| compound | space group | system | method | V/N [Å^3/atom] | lab value |
|---|---|---|---|---|---|
| InGa2B2As5 | R3m, #160 | at p = 6 GPa | r2SCAN+D3(BJ) | 18.6 | - |
| Li2SrSiO4 | I-42m, #121 | - | SOGGA11 | 11.4 | - |
| ordered Zr0.5Ti0.5Se2 | P2/m, #10 | (100)-plane biaxial strain: +1.5% | vdW-DF2 | 27.4 | unstrained Zr0.5Ti0.5Se2 (P2/m): volume 23.13 Å³/atom (diffraction) |
| TaSi2C3 | P3m1, #156 | - | DFT (LDA) | 11.4 | - |
| wurtzite BeTe | P6_3mc, #186 | (0001)-plane biaxial strain: -1.2% | PET-MAD-S 1.6 (machine-learned potential) | 22.3 | - |
| TaZnGaSi | I-4m2, #119 | - | DFT-HSE06 | 15.0 | - |
| ordered Cd0.2Zn0.8S0.8Te0.2 | R3m, #160 | - | DFT-HSE06 | 22.8 | - |
| Cd4Co | I4/m, #87 | - | SevenNet-l3i5 (machine-learned potential) | 19.8 | - |
| Rh2PtCu3 | Pm, #6 | - | DFT-r2SCAN | 13.0 | - |
| Sr2AgAuCu2Si4 | C222 | - | HSEsol | 18.3 | - |
| Zn2SnSe4 | I-4, #82 | at p = 6 GPa | OFR2 | 22.3 | - |
| SnSi5 | Imm2, #44 | ε_[001] = -1.5%, uniaxial | DFT-r2SCAN | 22.0 | - |
| Sc2O2S | P-3m1, #164 | (0001)-plane biaxial strain: +1.5% | DFT-r2SCAN | 13.9 | unstrained Sc2O2S (P63/mmc): volume 13.43 Å³/atom (diffraction) |
| CsTlCaBrI3 | Imm2, #44 | - | DFT (LDA) | 40.7 | - |
| hexagonal Na3Sb | P6_3/mmc, #194 | at p = 8 GPa | CHGNet 0.3.0 (machine-learned potential) | 23.2 | Na3Sb (P63/mmc) at ambient pressure: volume 29.48 Å³/atom (diffraction) |
| NaLi2TaO4 | C2/m | - | BLYP | 11.9 | - |
| Be3HgTe4 | P-43m, #215 | - | DFT-r2SCAN | 25.6 | - |
| SrNi2Si | R-3m, #166 | - | DFT-PBEsol | 17.9 | - |
| MgSc2O4 | Imma | - | DFT-r2SCAN | 11.8 | - |
| ordered Hf0.25Zr0.75C | Pm-3m, #221 | - | PET-OMAD-S (machine-learned potential) | 12.6 | - |
| LaRu2Si2N | I4/mmm, #139 | ε_[110] = +3%, uniaxial | DFT (LDA) | 15.7 | - |
| LiLuZn | P-62m, #189 | - | DFT-HSE06 | 20.8 | - |
| Mg4ZnO5 | I4/m | - | PET-MAD-S 1.6 (machine-learned potential) | 9.4 | - |
| ZrPtZn | Cmcm, #63 | - | DFT (LDA) | 16.5 | - |
| NaAuS2 | C2/m, #12 | - | PET-OMAD-S (machine-learned potential) | 22.2 | - |
| HfSeS | P-3m1 | 2 + 2 superlattice | PET-OMAD-S+D3(BJ) (machine-learned potential) | 21.4 | - |
| LiTlC | F-43m, #216 | - | WC | 14.1 | - |
| BaSr2CaTe4 | P2/m | +0.5% biaxial strain in the (100) plane | DFT-PBEsol | 36.5 | - |
| SrHg2In2 | I4/mmm, #139 | - | DFT-HSE06 | 27.4 | - |
| ordered Mg0.6Zn0.4O | Immm, #71 | at p = 4 GPa | PET-OMat-S (machine-learned potential) | 9.6 | - |
| WRh3 | P63/mmc | - | BEEF-vdW | 14.5 | volume 14.00 Å³/atom (diffraction) |
| BaZrN2 | P4/nmm, #129 | at p = 16 GPa | DFT-PBEsol | 15.8 | - |